DFT results

We ran WC on double perovskite K<sub>2</sub>LiAlH<sub>6</sub> (biaxially strained by +1.6% in the (001) plane) and found that its computed E<sub>gap</sub> is 2.32 eV.

Measurements on BaZrO3 (perovskite, Pm-3m) find a band gap of 5.0 eV (powder, optical spectroscopy). We ran r²SCAN on tetragonal BaZrO<sub>3</sub> (barium zirconate) (I4/mcm, no. 140) and found that its computed E<sub>gap</sub> is 3.74 eV.

When TlAuI2 (C2/m) (-0.5% uniaxial strain along [001]) is calculated with HSE, the computed E<sub>gap</sub> is 2.35 eV.

When rhombohedral Y<sub>6</sub>BiO<sub>12</sub> (R-3, no. 148) (-2.4% strain along [0001], no Poisson relaxation) is calculated with HISS, the computed E<sub>gap</sub> is 0.00 eV.

When AlSb (F-43m) is measured, the band gap is 1.63 eV (300 K). We ran PBEsol+D3 on zinc-blende aluminum antimonide and found that its computed E<sub>gap</sub> is 1.12 eV.

Experimentally, MgO (rocksalt, Fm-3m) has a band gap of 7.77 eV (300 K). When tetragonal MgO (magnesium oxide) (P4<sub>2</sub>/mnm, no. 136) is calculated with r²SCAN, the computed E<sub>gap</sub> is 4.16 eV.

We ran GGA-PBEsol on orthorhombic BaAg<sub>3</sub>Pb (Fmm2, no. 42) and found that its computed E<sub>gap</sub> is 0.00 eV.

We ran HSEsol on trigonal Zr<sub>3</sub>V<sub>2</sub>NbN<sub>6</sub> (P3m1, no. 156) and found that its computed E<sub>gap</sub> is 0.00 eV.

Experimentally, unstrained MgSe (zincblende, F-43m) has a band gap of 4.0 eV. We ran M06-HF on rock-salt MgSe (Fm-3m) (+1.5% biaxial strain in the (110) plane) and found that its computed E<sub>gap</sub> is 7.24 eV.

When tetragonal Y<sub>3</sub>PtAg<sub>2</sub> (P4/mmm, no. 123) is calculated with HISS, the computed E<sub>gap</sub> is 0.00 eV.

We ran MS2 on cubic ZnCu<sub>2</sub> (Fd-3m, no. 227) and found that its computed E<sub>gap</sub> is 0.00 eV.

When monoclinic Pb<sub>2</sub>ZnS<sub>3</sub> (C2/m, no. 12) is calculated with HSE, the computed E<sub>gap</sub> is 1.17 eV.